First-principles data

Task: estimate the MACE-MPA-0 (machine-learned potential) result for platinum titanium silicide (PtTi3Si4) (Amm2).
Answer: formation energy per atom -0.56 eV atom⁻¹

When PtSi (Pnma) is measured, the formation enthalpy is -120 kJ/mol (298.15 K).
Task: estimate the GGA-PBEsol result for platinum silicide (PtSi) (P63/mmc).
Answer: formation energy per atom -0.63 eV atom⁻¹

Q: What does SevenNet-0+D3(BJ) (machine-learned potential) give for NaSbS3 (R3c)?
A: The formation energy per atom is -0.43 eV atom⁻¹.

Q: What does DFT-LDA give for wurtzite BeSe (P63mc)?
A: The formation energy per atom is -0.76 eV atom⁻¹.

Task: estimate the PET-OMat-S (machine-learned potential) result for InB5N3P3 (P-6m2) (remark: doubtful: it includes the strain energy of another functional's geometry).
Answer: formation energy per atom 0.52 eV atom⁻¹

Task: estimate the DFT-LDA result for BaSrZrPbO6 (F-43m) (remark: doubtful: it includes the strain energy of another functional's geometry).
Answer: formation energy per atom -2.87 eV atom⁻¹

Q: What does GGA-PBE give for the Ru-Ni compound RuNi (Cmmm)?
A: The formation energy per atom is 0.35 eV atom⁻¹.

Task: estimate the PET-OMAD-S (machine-learned potential) result for tungsten molybdenum nitride (WMoN2) (P3m1).
Answer: formation energy per atom -0.51 eV atom⁻¹